hexagonal Hf3Ti5Zr in P-62m was studied in LDA, where its mean atomic volume equals 18.2 Å³ per atom. Al3RhS6 in Fdd2 was studied in r2SCAN+D4, where its mean atomic volume equals 17.6 Å³ per atom. Mn2Au2OS3 in P3m1 was studied in r²SCAN, where its mean atomic volume equals 17.7 Å³ per atom. Within r²SCAN, rhombohedral N2NaRe in R3m is found to have a mean atomic volume of 10.5 Å³ per atom. orthorhombic AlCuS4Zn2 in Pmn2_1 was studied in r²SCAN, where its mean atomic volume equals 19.0 Å³ per atom. rhombohedral Hf2Li2MgN4 in R-3m was studied in r²SCAN, where its mean atomic volume equals 10.4 Å³ per atom. orthorhombic HfMo2Pb2Ta2Ti in Cmmm was studied in GGA-PBEsol, where its mean atomic volume equals 20.1 Å³ per atom. Within r²SCAN, AgSO4 in C2/c is found to have a mean atomic volume of 14.1 Å³ per atom. Within r2SCAN+U, triclinic HfO24W7 in P-1 is found to have a mean atomic volume of 14.1 Å³ per atom. ZnCO3 in P4122 was studied in r²SCAN, where its mean atomic volume equals 14.3 Å³ per atom. Experimentally, ZnCO3 (R-3c) has a volume of 9.39 Å³/atom (diffraction). Within r²SCAN, orthorhombic tantalum digermanide in Fddd is found to have a mean atomic volume of 16.2 Å³ per atom. Experiment gives TaGe2 (P6222) a volume of 15.79 Å³/atom (diffraction). monoclinic Ni3O10Sr4 in P2_1/c was studied in r²SCAN, where its mean atomic volume equals 12.2 Å³ per atom. rhombohedral AgPt3 in R-3m was studied in r²SCAN, where its mean atomic volume equals 15.7 Å³ per atom. When AgPt3 (Pm-3m) is measured, the volume is 14.83 Å³/atom (diffraction). zinc-blende BeSe in F-43m was studied in HSE06+D3, where its mean atomic volume equals 16.4 Å³ per atom. Within r²SCAN, trigonal LiN3Zr2 in P-3m1 is found to have a mean atomic volume of 11.9 Å³ per atom. Within r²SCAN, TmPt4 in Imma is found to have a mean atomic volume of 16.7 Å³ per atom. TaGaAs in P4/nmm was studied in r²SCAN, where its mean atomic volume equals 16.9 Å³ per atom. hexagonal gallium telluride in P6_3/mmc was studied in r²SCAN, where its mean atomic volume equals 31.8 Å³ per atom. As measured, GaTe (C2/m) has a volume of 29.94 Å³/atom (diffraction). In4Nb7Mo5O24 in P21/m was studied in r²SCAN, where its mean atomic volume equals 15.1 Å³ per atom. Within r²SCAN, cubic BHfRh3 in Pm-3m is found to have a mean atomic volume of 13.8 Å³ per atom. Within r2SCAN+rVV10, monoclinic AgHf2Te4 in P2/m is found to have a mean atomic volume of 28.0 Å³ per atom. Within r²SCAN, rhombohedral Ir3O14Pb5 in R-3m is found to have a mean atomic volume of 13.1 Å³ per atom. rock salt yttrium bismuthide in Fm-3m was studied in r²SCAN, where its mean atomic volume equals 31.6 Å³ per atom. Within r²SCAN, TlNiTi2S6 in P-31m is found to have a mean atomic volume of 23.9 Å³ per atom.